Computed values

Na2Si2Se5 [Cmcm, orthorhombic]; HSE06@PBE; computed electronic band gap 3.52 eV
ordered W0.5Mo0.5Se2 [Pmma, orthorhombic], -2% isotropic strain within the (100) plane; GFN1-xTB (tight binding); computed electronic band gap 1.17 eV; vs experiment: W0.5Mo0.5Se2 (monolayer, P63/mmc): optical gap 1.63 eV (monolayer, 12 K, photoluminescence)
ordered Ga0.5Al0.5N [P3m1, trigonal]; GGA-PBE; computed electronic band gap 2.71 eV
LaPdInGa [Cmmm, orthorhombic]; GGA-PBEsol; computed electronic band gap 0.00 eV